Simulation summary

When the chalcopyrite LiInTe₂(110) surface is calculated with DFT (r2SCAN), the valence band maximum below the vacuum level is 5.84 eV.

When LaCo₂GeN (Cmcm) is calculated with DFT (r2SCAN), the formation enthalpy is -0.63 eV per atom.

When C2ONSF (Pca21) is measured, the volume is 16.83 Å³/atom (diffraction). When C₂ONSF (Pca2₁) is calculated with r²SCAN+D4, the volume is 16.0 Å^3/atom.

We ran DFT (r2SCAN) on Sr₃Al₂O₆ (R-3) and found that its crystal density is 4.06 g/cm³, its signed distance to the hull of all other phases (positive above) is 29 meV atom⁻¹ and its E_coh is 5.88 eV per atom.

We ran DFT (r2SCAN) on MnCo₅Zn₄ (P4/mmm) and found that its formation enthalpy is 0.03 eV per atom.

We ran DFT (r2SCAN) on Y₆In₃O (Cmc2₁) and found that its shear modulus μ is 25 GPa and its Young's modulus (Y) is 65 GPa.

When Ba₂SrTeO₆ (C2/m) is calculated with DFT (r2SCAN), the net magnetization is 0.00 Bohr magnetons per atom.

We ran derived from VASP (r²SCAN) and from the RPA on formation and cohesion (on r²SCAN's orbitals) on TiPt₂ (Immm) and found that its ΔE_f(RPA) − ΔE_f(DFT) is 0.048 eV per atom.

When Cu₂ZnSnTe₂Se₂ (C2) is calculated with r²SCAN+rVV10, the volume is 25.4 Å^3/atom.

When NaAu4F5 (I4/m) is calculated with r²SCAN+rVV10, the crystal density is 10.66 g/cm³, the signed distance to the hull of all other phases (positive above) is 284 meV atom⁻¹ and the E_coh is 3.11 eV per atom.

When rock-salt YSe (Fm-3m) is calculated with DFT (r2SCAN), the formation enthalpy is -2.01 eV per atom.

When Sb₁₀Se₃ (R-3m) is calculated with hybrid DFT (HSE06), the computed band gap is 0.00 eV.

We ran hybrid DFT (HSE06) on Mn₂Ti₃O₈ (P4₃32) and found that its Young's modulus calculated with HSE06 is 121 GPa, its G_HSE06 is 45 GPa and its B_0 is 134.9 GPa.

We ran DFT (r2SCAN) on the KCaP(001) surface (P4/nmm) and found that its valence band maximum below the vacuum level is 2.47 eV.

We ran derived from the RPA on formation and cohesion (on r²SCAN's orbitals) on SrV₂H₆ (P6/mmm) and found that its E_form(RPA) normalised by the number of H atoms is -0.407 eV.

When the Li₂S(0001) surface (P6₃/mmc) is calculated with DFT (r2SCAN) (remark: perhaps lowered by a distortion), the surface energy σ is 0.29 J/m2.

When Hf₃Se₄ (Cmmm) is calculated with derived from the RPA on formation and cohesion (on r²SCAN's orbitals), the −ΔH_f per unit mass (RPA) is 0.976 kJ/g.

When Zr₆NiBi₂ (P-62m) is calculated with DFT (r2SCAN), the shear modulus μ is 60 GPa and the Young's modulus (Y) is 153 GPa.

We ran DFT (r2SCAN) on MgBeS₂ (I-42d) and found that its formation enthalpy is -1.39 eV per atom.

We ran DFT (r2SCAN) on Ba₃WN₃ (P6₃/m) and found that its crystal density is 6.16 g/cm³, its signed distance to the hull of all other phases (positive above) is 34 meV atom⁻¹, its E_coh is 5.01 eV per atom and its density of states at the Fermi level is 0.14 per eV per atom.

When Ti3Ta2C4 (P-3m1) is calculated with DFT (r2SCAN), the bulk modulus B is 260 GPa.

When BaIn₂Bi (Cmcm) is calculated with r²SCAN+rVV10, the formation enthalpy is -0.58 eV per atom.

When Nb₃Al₃C (Fd-3m) is calculated with DFT (r2SCAN), the critical strain at the ideal tensile strength is 32 % and the ideal tensile strength along ⟨100⟩ is 28.6 GPa.

When MgNi3H6 (R3) is calculated with DFT (r2SCAN), the net magnetization is 0.00 Bohr magnetons per atom.

We ran diffusion Monte Carlo on cohesion (with LDA's fixed nodes) on K₃AlO₃ (C2/m) and found that its atomisation energy per atom calculated with diffusion QMC is 4.23 eV per atom.

When Li2B2Se5 (C2/c) is measured, the volume is 18.25 Å³/atom (diffraction). We ran the RPA on the volume (on r²SCAN's orbitals) on Li₂B₂Se₅ (C2/c) and found that its V_RPA is 18.28 Å^3/atom.

When Mg₃VO₄ (P2/c) is calculated with DFT (HSE06), the bandgap of the HSE06 calculation used as input to G0W0 is 3.37 eV.

When K2Ga2Sb2O7 (P-3m1) is calculated with DFT (r2SCAN), the shear modulus μ is 22 GPa and the Young's modulus (Y) is 57 GPa.

We ran DFT (r2SCAN) on Gd₅Pt₃ (P6₃/mcm) and found that its formation enthalpy is -0.98 eV per atom.

When LiMgAs (P4/nmm) is calculated with DFT (r2SCAN), the formation enthalpy is -0.76 eV per atom.

We ran DFT (r2SCAN) on TcCo4Sn6 (I-42m) and found that its crystal density is 8.73 g/cm³, its signed distance to the hull of all other phases (positive above) is 215 meV atom⁻¹, its E_coh is 3.85 eV per atom and its density of states at the Fermi level is 0.30 per eV per atom.

When the (111) surface of orthorhombic I (Cmce) is calculated with r²SCAN+rVV10 (remark: perhaps lowered by a distortion), the surface energy σ is 0.16 J/m2.